In experiments on GeO2 (P42/mnm), the volume is 9.23 Å³/atom (diffraction). With first-order quasi-harmonic phonons in HSE06 (with r²SCAN's k-mesh correction), we obtain for argutite (GeO₂) a HSE06 equilibrium volume at 300 K with phonon contributions of 9.36 Å³/atom and a fraction of the positive expansion contribution compensated by NTE modes (mode Grüneisen parameter γi < 0) at 300 K, calculated with HSE06 of 1 %. Calculations on cubic Sc₇HfIr₁₆Al₈ in No. 225 with first-order quasi-harmonic phonons in HSE06 (with r²SCAN's k-mesh correction) yield a HSE06 equilibrium volume at 300 K with phonon contributions of 14.99 Å³/atom and a fraction of the positive expansion contribution compensated by NTE modes (mode Grüneisen parameter γi < 0) at 300 K, calculated with HSE06 of 0.00 %. With first-order quasi-harmonic phonons in HSE06 (with r²SCAN's k-mesh correction), we obtain for cubic Mg₄B₆O₁₂S in No. 217 a HSE06 equilibrium volume at 300 K with phonon contributions of 9.93 Å³/atom and a fraction of the positive expansion contribution compensated by NTE modes (mode Grüneisen parameter γi < 0) at 300 K, calculated with HSE06 of 20 %. Calculations on triclinic PrBO₃ in No. 2 with first-order quasi-harmonic phonons in HSE06 (with r²SCAN's k-mesh correction) yield a HSE06 equilibrium volume at 300 K with phonon contributions of 12.91 Å³/atom and a fraction of the positive expansion contribution compensated by NTE modes (mode Grüneisen parameter γi < 0) at 300 K, calculated with HSE06 of 1 %. With first-order quasi-harmonic phonons in HSE06 (with r²SCAN's k-mesh correction), we obtain for monoclinic GaSiPN₄ in No. 9 a HSE06 equilibrium volume at 300 K with phonon contributions of 10.90 Å³/atom, a linear thermal expansion coefficient along the a axis at 300 K (HSE06) of 2.0 ×10⁻⁶ K⁻¹, a HSE06 αb at 300 K of 1.2 ×10⁻⁶ K⁻¹, a HSE06 linear thermal expansivity parallel to c at T = 300 K of 1.5 ×10⁻⁶ K⁻¹, a fraction of the positive expansion contribution compensated by NTE modes (mode Grüneisen parameter γi < 0) at 300 K, calculated with HSE06 of 7 % and a largest principal thermal expansion coefficient α_max (HSE06, 300 K) of 2.0 ×10⁻⁶ K⁻¹. With first-order quasi-harmonic phonons in HSE06 (with r²SCAN's k-mesh correction), we obtain for Mg4Si6O6N6Te in P-43m a HSE06 equilibrium volume at 300 K with phonon contributions of 13.83 Å³/atom and a fraction of the positive expansion contribution compensated by NTE modes (mode Grüneisen parameter γi < 0) at 300 K, calculated with HSE06 of 10 %. With first-order quasi-harmonic phonons in HSE06 (with r²SCAN's k-mesh correction), we obtain for orthorhombic CaPt₃O₆ in No. 65 a HSE06 equilibrium volume at 300 K with phonon contributions of 11.80 Å³/atom and a fraction of the positive expansion contribution compensated by NTE modes (mode Grüneisen parameter γi < 0) at 300 K, calculated with HSE06 of 2 %.